DFT results

Formula	Space group	Functional	Elastic shear modulus [GPa]	Elastic modulus (E) [GPa]	Poisson coefficient	Calculated density [g/cm3]	Inverse volume compressibility [GPa]	Universal anisotropy index A^U	measured
Zn3Ag3Mg	No. 176	r2SCAN meta-GGA	25.5	70.1	0.37	8.09	92.2	0.37	-
ScZnSi	Pnma	r2SCAN meta-GGA	65.1	161	0.24	4.65	101	0.22	-
AlZnSr2	No. 160	r2SCAN+rVV10	12.2	30.8	0.26	3.16	20.1	2.3	-
Sc3CoSn	P63/mmc	r2SCAN meta-GGA	46.1	114	0.23	4.97	70.5	0.06	-
SnPt7	No. 225	r2SCAN meta-GGA	48.7	137	0.41	19.5	244	0.07	-
PdLaGeP	No. 129	r2SCAN meta-GGA	38.5	101	0.31	6.74	86.5	0.32	-
Fe3Pd4	C2/m	r2SCAN meta-GGA	50.5	138	0.37	10.1	175	2.6	-
LaVO4	P4/nbm	r2SCAN meta-GGA	54.1	143	0.32	5.25	130	0.29	LaVO4 (P21/c): bulk modulus 99 GPa (equation of state)